{"formula": "zinc-blende Si0.5Sn0.5", "xc": "r2SCAN", "computed Eg^dir [eV]": 1.007}
{"formula": "GeSi3", "sg": "R3m", "case": "at 2 GPa", "xc": "GFN1-xTB (tight binding)", "computed Eg^dir [eV]": 0.944}
{"formula": "SnSi6Ge7", "sg": "R3", "case": "ε_biax = -1.6% in the (0001) plane", "xc": "PBE0@PBE", "computed Eg^dir [eV]": 2.627}
{"formula": "KLiTa2Se6", "sg": "R3", "xc": "PBE0@PBE", "computed Eg^dir [eV]": 1.428}
{"formula": "CaLaInO4", "sg": "I4mm", "xc": "HSE06@PBE", "computed Eg^dir [eV]": 5.117}
{"formula": "LaN3O6", "sg": "R3m", "xc": "PBEsol", "computed Eg^dir [eV]": 2.281}
{"formula": "BiIn2SbTe6", "case": "sheet", "xc": "SCAN", "remark": "doubtful: the gap is so narrow that the bands may be crossed or inverted", "computed Eg^dir [eV]": 0.167}
{"formula": "Hf2ZrSe6", "sg": "P-31m", "case": "3 GPa", "xc": "HSE06", "computed Eg^dir [eV]": 1.715}
{"formula": "BaSrZr2O6", "sg": "Pmm2", "case": "-1% uniaxial strain along [010]", "xc": "r2SCAN", "computed Eg^dir [eV]": 4.150}
{"formula": "HfSi5N8", "sg": "Pm", "case": "on the lattice of GeSi5N8", "xc": "HSE06@PBE", "computed Eg^dir [eV]": 4.666}
{"formula": "Mg4AsI5", "sg": "I4/mmm", "xc": "PBE+D3(BJ)", "computed Eg^dir [eV]": 1.333}
{"formula": "Na2HgI4", "sg": "I-4", "case": "ε_biax = -2% in the (001) plane", "xc": "r2SCAN", "computed Eg^dir [eV]": 2.614}
{"formula": "ordered Ca0.5Sr0.5O", "sg": "P4/mmm", "xc": "SCAN", "computed Eg^dir [eV]": 1.448}
{"formula": "ordered In0.75Ga0.25Se", "sg": "Cm", "case": "+1.2% [010] uniaxial strain", "xc": "HSE06@PBE", "computed Eg^dir [eV]": 0.761}
{"formula": "SrAl2SnO6", "sg": "R32", "xc": "PBE", "computed Eg^dir [eV]": 0.789}
{"formula": "PbSrZr2O6", "sg": "P4/mmm", "case": "at 12 GPa", "xc": "HSE06@PBE", "computed Eg^dir [eV]": 4.666}
{"formula": "α-CsPbI3", "sg": "Pm-3m", "case": "at 2 GPa", "xc": "PBEsol", "computed Eg^dir [eV]": 0.857}
{"formula": "ordered Sn0.5Ge0.5S2", "sg": "P-3m1", "xc": "HSEsol", "computed Eg^dir [eV]": 1.798}
{"formula": "Ge5Si3", "sg": "R3m", "case": "+0.75% uniaxial strain along [0001]", "xc": "PBEsol", "computed Eg^dir [eV]": 0.645}
{"formula": "CsKTeCl6", "sg": "F-43m", "case": "+2% [110] uniaxial strain", "xc": "PBE", "computed Eg^dir [eV]": 2.819}
{"formula": "Cs2SnBrI5", "sg": "I4mm", "expt.": "Cs2SnBrI5 (alloy, Fm-3m): optical gap 1.38 eV (film, UV-vis-NIR absorption edge)", "xc": "vdW-DF", "computed Eg^dir [eV]": 0.233}
{"formula": "Cs2Rb2Cl3Br", "sg": "P4mm", "case": "ε_biax = -0.8% in the (100) plane", "xc": "B3LYP", "computed Eg^dir [eV]": 6.182}
{"formula": "ScCuS2", "sg": "P3m1", "case": "-1.6% [0001] uniaxial strain", "expt.": "unstrained ScCuS2 (P3m1): smallest direct gap 2.3 eV (optical absorption)", "xc": "GW (G0W0 from LDA)", "computed Eg^dir [eV]": 2.625}
{"formula": "Ga3AlB2N6", "sg": "Amm2", "xc": "HSE06@PBE", "computed Eg^dir [eV]": 3.301}